First-principles data

| compound | space group | system | functional | remark | result | experiment |
|---|---|---|---|---|---|---|
| CaLa2Zn3 | P4/mmm | - | PBEsol | - | density of electronic states g(E) within roughly 0.2 eV on either side of the Fermi level 0.802 states/eV per atom; G_VRH 25.25 GPa; E_VRH 63.85 GPa; single-crystal elastic constant C11 63.84 GPa; single-crystal elastic constant C12 37.81 GPa; single-crystal elastic constant C13 33.10 GPa | - |
| In3CuPd4 | No. 123 | - | PBEsol | - | electrical resistivity at 300 K 9.1 micro-ohm cm | - |
| CuNiZrSi2 | No. 119 | - | PBEsol | - | single-crystal elastic constant C33 288.4 GPa; single-crystal elastic constant C44 105.6 GPa; νH 0.278; polycrystalline longitudinal sound velocity 6.717 km s⁻¹; S-wave velocity of the polycrystalline material 3.726 km s⁻¹; Debye temperature from elastic constants 516.6 K | - |
| Sc3LaN4 | No. 215 | - | HSE06 | - | calculated bandgap energy 3.19 eV | - |
| MgHf2B6 | P6/mmm | - | LDA | - | density of electronic states g(E) within roughly 0.2 eV on either side of the Fermi level 0.158 states/eV per atom | - |
| NiGeN2 | No. 194 | - | SCAN | - | density of electronic states g(E) within roughly 0.2 eV on either side of the Fermi level 0.291 states/eV per atom | - |
| SnNiNb | No. 216 | at 3 GPa | r²SCAN | without LO-TO splitting | highest optical phonon frequency at Γ 227 cm⁻¹ | - |
| CaCrMnP2 | I-4m2 | - | TM | - | volume 14.8 Å^3/atom | - |
| beta-GaS | P63/mmc | +1.5% uniaxial strain along [0001] | r2SCAN+D3(BJ) | - | calculated bandgap energy 2.06 eV | unstrained GaS (P63/mmc): band gap 2.4 eV (approximate) |
| Ti2AgAl3 | Cmmm | - | LDA (VWN) | - | density of electronic states g(E) within roughly 0.2 eV on either side of the Fermi level 0.550 states/eV per atom | - |
| CuAgCa | No. 129 | - | PBEsol | - | calculated bandgap energy 0.00 eV | - |
| Rb2SeBr4 | No. 139 | +2% biaxial strain in the (110) plane | r²SCAN | - | calculated lowest direct bandgap 2.154 eV | - |
| AgCaSeCl | No. 166 | +3% biaxial strain in the (0001) plane | TASK | - | calculated lowest direct bandgap 2.866 eV | - |
| PtMgSrGe2 | No. 119 | - | optB88-vdW | - | density of electronic states g(E) within roughly 0.2 eV on either side of the Fermi level 0.356 states/eV per atom | - |
| InAgSr | No. 44 | -1.5% biaxial strain in the (001) plane | LDA | - | density of electronic states g(E) within roughly 0.2 eV on either side of the Fermi level 0.619 states/eV per atom | - |
| Y2TiInN | P4/mmm | on the lattice of Y2HfInN | PBEsol | - | density of electronic states g(E) within roughly 0.2 eV on either side of the Fermi level 0.671 states/eV per atom; spin polarization near the Fermi level 26.10 %; maximum site-projected spin moment 0.604 μB; unscreened plasma energy averaged over polarisation directions 2.835 eV; Drude ħω_p (ab-plane component) 2.743 eV; Drude plasma energy ħω_p along the c axis 3.011 eV | - |
| ordered Sn0.5Si0.5O2 | No. 20 | - | PBEsol | - | G_VRH 15.82 GPa; E_VRH 31.59 GPa; νH -0.001; polycrystalline longitudinal sound velocity 2.974 km s⁻¹; S-wave velocity of the polycrystalline material 2.104 km s⁻¹ | - |
| Al2S2Te | I41md | - | HSE06 | - | Debye temperature from elastic constants 289.2 K | - |
| AgKSe | No. 194 | - | PBEsol | - | volume 26.7 Å^3/atom | AgKSe (P4/nmm): volume 25.84 Å³/atom (diffraction) |
| TaK3SeTe3 | No. 160 | +2.4% uniaxial strain along [1-100] | HSE06 | - | average Poisson strain -1.209 % | - |
| ZrCa6Se8 | No. 225 | - | DSH | - | calculated bandgap energy 3.23 eV | - |
| BiCdRbF6 | No. 149 | - | mBEEF | - | ΔHf -2.59 eV per atom | - |
| TiO2(B) | No. 12 | +1.5% uniaxial strain along [001] | r²SCAN | without LO-TO splitting | highest optical phonon frequency at Γ 840 cm⁻¹ | TiO2 (C2/m): highest zone-centre phonon 857 cm⁻¹ (nanostructure, Raman spectroscopy) |
| CrVZr2 | No. 166 | - | HSE06 | doubtful | volume 19.4 Å^3/atom | - |